DFT results

When Ca2TaHfO6 (R3) is calculated with MACE-MPA-0 (machine-learned potential), the bulk modulus B is 144 GPa.
When Pt3Si (C2/m) is calculated with r2SCAN meta-GGA, the near-Fermi-level density of states (DOS, window half-width ≈ 0.2 eV) is 0.194 states/eV per atom.
We ran LDA+U on chromium hexafluoride (#148) (under 6 GPa) and found that its volume per atom is 9.6 A^3/atom.
When K₃NiO₂ (#136) is calculated with N12-SX, the theoretical VBM–CBM gap is 3.04 eV.
We ran RPA@r2SCAN on Ti2WCr2Mo (C2/m) and found that its ΔE_f is -0.01 eV atom⁻¹.
When Ga₈Te₃Se₅ (#156) ((0001) in-plane biaxial strain of +1.5%) is calculated with PET-MAD-S 1.6+D3(BJ) (machine-learned potential), the strain energy E_s is 3.765 meV atom⁻¹ and the average in-plane stress (tensile positive) is 1.477 GPa.
When Ti₂PtSe₆ (#12) (under 1.5 GPa) is calculated with vdW-DF-C09, the theoretical VBM–CBM gap is 0.00 eV.
When NaCrS2 (P-3m1) is calculated with PET-OMat-S (machine-learned potential), the G_Hill is 34.85 GPa, the modulus of elasticity (Hill average) is 87.19 GPa, the second-order elastic constant C11 is 119.8 GPa, the second-order elastic constant C12 is 35.12 GPa, the second-order elastic constant C13 is 28.24 GPa and the second-order elastic constant C33 is 104.3 GPa.
When Ga₂Al₄N₃P₃ (#8) is calculated with HSE06 hybrid DFT, the ΔE_f is -0.71 eV atom⁻¹.
When titanium mononitride (#187) is calculated with SCAN+rVV10, the volume per atom is 9.8 A^3/atom. Experimentally, TiN (Fm-3m) has a volume of 9.51 Å³/atom (diffraction).
When Fe₃PtSb₁₂ (#148) is calculated with DFT (PBE), the maximum atom-resolved spin moment is 0.700 μB.
When V₂NbIr₃ (#123) is calculated with HSE06 hybrid DFT (remark: without LO-TO splitting), the highest Γ-point phonon frequency is 315 cm⁻¹.
When IrNiCuAl (#47) is calculated with DFT (PBEsol), the near-Fermi-level density of states (DOS, window half-width ≈ 0.2 eV) is 0.807 states/eV per atom and the average Fermi velocity is 3.069 10⁵ m/s.
We ran r2SCAN meta-GGA on ZnCdSn4O6 (Pm) and found that its a-axis lattice constant is 5.755 Å, its unit-cell parameter b is 4.068 Å, its length of lattice vector c is 9.266 Å, its mass density is 5.734 g/cm³, its average nearest-neighbor distance is 2.090 Å and its β (conventional cell) is 91.94 deg.
When SrPbPCl (Pmm2) is calculated with GW (G₀W₀@PBE), the theoretical direct band gap is 2.076 eV and the median of the energy distribution of optical transitions is 4.792 eV.
When BeAg₂GeS₄ (#121) is calculated with DFT (PBEsol), the volume per atom is 19.2 A^3/atom.
We ran AM05 on MgInGaSiO6 (R3) and found that its direction-averaged hole mass m_h (harmonic mean) is 1.766 mₑ.
When Bi2PS (R-3m) is calculated with N12, the ΔE_f is 0.00 eV atom⁻¹.
We ran DFT (PBEsol) on CoNiSi₄ (#59) ((100) in-plane biaxial strain of -1.5%) and found that its near-Fermi-level density of states (DOS, window half-width ≈ 0.4 eV) is 0.191 states/eV per atom, its strain energy E_s is 6.089 meV atom⁻¹ and its average in-plane stress (tensile positive) is -5.310 GPa.
When RuFeNi₄ (#47) is calculated with DFT (PBEsol), the volume per atom is 11.0 A^3/atom.
We ran DFT-LDA on HfZr₅GaSb₂ (#38) ((001) in-plane biaxial strain of -2%) and found that its near-Fermi-level density of states (DOS, window half-width ≈ 0.2 eV) is 0.345 states/eV per atom.
When Hf2Mn (I4/mmm) is calculated with DFT (PBEsol), the bulk modulus B is 137 GPa.
When Nb₅Te₄ (#87) ((001) in-plane biaxial strain of -1%) is calculated with SOGGA11, the near-Fermi-level density of states (DOS, window half-width ≈ 0.2 eV) is 0.649 states/eV per atom.
When C₁₆H₂₄Br₄CuN₂ (#5) is calculated with rVV10, the bulk modulus B is 12 GPa.